DFT results

| Crystal | Symmetry | Case | Theory | Remark | Highest Γ-point phonon frequency [1/cm] | experiment |
|---|---|---|---|---|---|---|
| 10H-SiC | P3m1 | -0.5% biaxial strain in the (10-10) plane | DFT-PBEsol | without LO-TO splitting | 952 | unstrained SiC (3-layer polytype, F-43m): highest zone-centre phonon = 795 cm⁻¹ (Raman) |
| Cd2 O6 Sb1 Y1 | R3 | - | DFT (r2SCAN) | without LO-TO splitting | 711 | - |